{"compound": "hcp Y", "method": "B3LYP", "lattice parameter along the a axis [Å]": 3.671, "cell length c [Å]": 5.857, "measured": "a = 3.648, c = 5.732 Å (literature value to which the La-Y film series was scaled)"}
{"compound": "orpiment (As2S3)", "method": "r2SCAN0", "theoretical E_gap [eV]": 4.0, "measured": "band gap 2.5 eV (monoclinic)"}
{"compound": "orthorhombic PdSe2", "space_group": "#61", "method": "BLYP", "remark": "it relaxed far from the starting structure; the highest of several in any direction", "zone-centre longitudinal optic mode frequency [cm-1]": 228}
{"compound": "alpha-V2C", "method": "HSEsol", "lattice parameter along the a axis [Å]": 4.418, "lattice constant b [Å]": 5.719, "cell length c [Å]": 4.908, "measured": "a = 4.57, b = 5.742, c = 5.026 Å (diffraction, on the paper's own axes)"}
{"compound": "TmNi2B2C", "space_group": "#139", "method": "BEEF-vdW", "lattice parameter along the a axis [Å]": 3.508, "cell length c [Å]": 10.514, "measured": "a = 3.494, c = 10.613 Å (298 K)"}
{"compound": "SmRh2", "space_group": "Fd-3m", "method": "revTPSS", "remark": "4f moments left out", "net magnetic moment μ [Bohr magnetons per atom]": 0.0, "measured": "saturation moment per atom 0.177 μB (cubic Laves)"}
{"compound": "Ti3GeC2", "space_group": "P63/mmc", "method": "revPBE+D3", "net magnetic moment μ [Bohr magnetons per atom]": 0.0}
{"compound": "rutile MgF2", "system": "geometry optimized with r2SCAN", "method": "QSGW", "theoretical E_gap [eV]": 14.9, "measured": "band gap 12.0 eV"}